According to HSE, Ga6Ge2S3Si (space group I-42d) has a calculated electronic band gap of 1.8 eV. According to HSE, Br2InTl (space group Pmmn) has a calculated electronic band gap of 2.2 eV. According to HSE, Ag3Na3Sb2 (space group R-3m) has a calculated electronic band gap of 0.7 eV. According to r2SCANh, As2CdTe5Tl2 (space group R3m) has a calculated electronic band gap of 0.7 eV. According to HSE, AsNa (space group P2_1/c) has a calculated electronic band gap of 1.2 eV. At the r²SCAN level, Na3Ra (space group P6_3/mmc) shows a calculated electronic band gap of 0.0 eV. Experiment gives LiBO2 (P21/c) an optical gap of 7.56 eV (vacuum-UV transmission cutoff). At the HSE level, lithium metaborate (LiBO2) (space group Ima2) shows a calculated electronic band gap of 6.4 eV. According to HSE, Br2H4InN (space group P-4m2) has a calculated electronic band gap of 1.6 eV. At the HSE level, F2ISb (space group Cm) shows a calculated electronic band gap of 3.5 eV. At the GW (G0W0@r2SCAN) level, InGeTe3 (space group R-3) (start: r²SCAN) shows a calculated electronic band gap of 1.2 eV. At the r2SCAN+rVV10 level, dicesium plutonium hexachloride (Cs2PuCl6) (space group P-3m1) shows a calculated electronic band gap of 1.2 eV. Measurements on Pd16S7 (I-43m) find a band gap of 0 eV (cubic, a metal, no gap). At the r²SCAN level, vasilite (Pd16S7) shows a calculated electronic band gap of 0.0 eV. At the HSE level, F6HfMg (space group R-3) shows a calculated electronic band gap of 9.9 eV. At the r2SCAN+rVV10 level, titanium oxysulfate (TiO(SO4)) (space group Pnma) shows a calculated electronic band gap of 3.5 eV. According to r2SCAN+rVV10, Cl2Cs4O (space group I4/mmm) has a calculated electronic band gap of 0.8 eV. At the HSE level, vacancy-ordered double perovskite K2PdCl6 (space group Fm-3m) shows a calculated electronic band gap of 2.1 eV. In the lab, AsIrSb (phase not stated) shows a band gap of 0.4 eV (ceramic, approximate thermal gap, sintered sample, data up to 800 K, resistivity versus temperature). At the r²SCAN level, AsIrSb (space group P2_1/c) shows a calculated electronic band gap of 0.2 eV. According to G0W0 with spin-orbit coupling, anti-Ruddlesden–Popper Ba4As2O (space group I4/mmm) has a calculated electronic band gap of 1.5 eV. At the r²SCAN level, MgAu2O4 (space group P2/m) shows a calculated electronic band gap of 0.6 eV. According to HSE, CsICl4 (space group I4/mcm) has a calculated electronic band gap of 3.4 eV. According to optB86b-vdW, HSe2Ta (space group R3m) has a calculated electronic band gap of 1.6 eV. At the r²SCAN level, InLuRh2 (space group Fm-3m) shows a calculated electronic band gap of 0.0 eV. As measured, GaAs (F-43m) has a band gap of 1.43 eV (bulk). According to HSE06 with spin-orbit coupling, cubic gallium(III) arsenide has a calculated electronic band gap of 1.3 eV. At the GW (G0W0@r2SCAN) level, CdK2Sn (space group Cmcm) (start: r²SCAN) shows a calculated electronic band gap of 0.4 eV.